HSE06 hybrid DFT gives In3BN2P2 (P-4m2) (+0.75% biaxial strain in the (001) plane) (remark: without LO-TO splitting) a top optical phonon of 660 cm-1.

PET-MAD-S 1.6 (machine-learned potential) predicts that Y2Zr2PbSb (Imma) has a shear modulus (Hill average) of 35.19 GPa, a Young's modulus (Hill average) of 89.42 GPa, a highest zone-centre vibration of the computed cell of 207.8 cm⁻¹, an energy of mixing from YZrPb and YZrSb in the P4/nmm structure of 8.887 meV/atom, a Poisson's ratio (Hill average) of 0.271 and a longitudinal speed of sound in a polycrystal of 3.932 km/s.

r2SCAN meta-GGA predicts that AlB4N3P2 (R3m) (-1% biaxial strain in the (0001) plane) has an energy relative to the unstrained cell of 3.270 meV/atom and a mean in-plane stress, positive in tension of -5.716 GPa.

optB88-vdW gives AlN (F-43m) (-1% biaxial strain in the (001) plane) an energy relative to the unstrained cell of 1.825 meV/atom and a mean in-plane stress, positive in tension of -2.817 GPa.

PET-OMat-S (machine-learned potential) predicts that Mg2AuZn3 (R-3m) has a volume of 17 Å³/atom.

DFT (PBEsol) gives Y2Pt3Si (R-3m) (on the lattice of Y2Rh3Si) a phonon-limited resistivity at 300 K of 22 μΩ cm.

HISS predicts that Gd5ScTeO12 (P1) has a net moment of 1.8 μB/atom.

r2SCAN meta-GGA gives KO (C2/m) (remark: without LO-TO splitting) a top optical phonon of 853 cm-1. When KO (Cmce) is measured, the highest zone-centre phonon is 762 cm⁻¹ (powder, Raman).

DFT (PBEsol) predicts that LiZn2ScSe4 (I-42m) (at 1 GPa) has a calculated band gap of 2.1 eV.

PET-OMat-S (machine-learned potential) gives PdAuCuIn (Pmmm) a shear modulus (Hill average) of 33.99 GPa, a Young's modulus (Hill average) of 93.40 GPa, a Poisson's ratio (Hill average) of 0.374, a longitudinal speed of sound in a polycrystal of 3.728 km/s, a transverse speed of sound in a polycrystal of 1.674 km/s and an elastic Debye temperature of 220.9 K.

DFT (PBEsol) gives Ag4TiS4 (I-42m) a hole mass (harmonic mean over directions) of 1.193 m_e, a shear modulus (Hill average) of 14.66 GPa, a Young's modulus (Hill average) of 40.51 GPa, an elastic constant C11 of 100.1 GPa, an elastic constant C12 of 54.00 GPa and an elastic constant C13 of 45.29 GPa.

PBEsol+D3(BJ) predicts that Ba2Zn2GeSn (P-6m2) has a density of states within about 0.2 eV of the Fermi level of 0.306 states/eV per atom.

HSE06+D3 predicts that SiSSe (C2/m) (-1.5% biaxial strain in the (001) plane) has a volume of 27 Å³/atom.

AM05 predicts that Hf3TiS8 (C2/m) (remark: doubtful: the gap is so narrow that the bands may be crossed or inverted) has a calculated smallest direct gap of 0.054 eV.

SevenNet-l3i5 (machine-learned potential) gives InAuZrCl6 (P3m1) (remark: doubtful: it relaxed to a cell whose proportions differ from the given one's by over 8%) an energy of formation of -1.2 eV/atom.

HSE06 hybrid DFT gives BiO2 (dibismuth tetroxide) (C2/c) (-1.6% uniaxial strain along [100]) (remark: doubtful: this method may have relaxed the cell to another structure than the given one) a calculated smallest direct gap of 2.707 eV. As measured, unstrained BiO2 (monoclinic, C2/c) has an optical gap of 2.0 eV (powder, UV-Vis diffuse reflectance).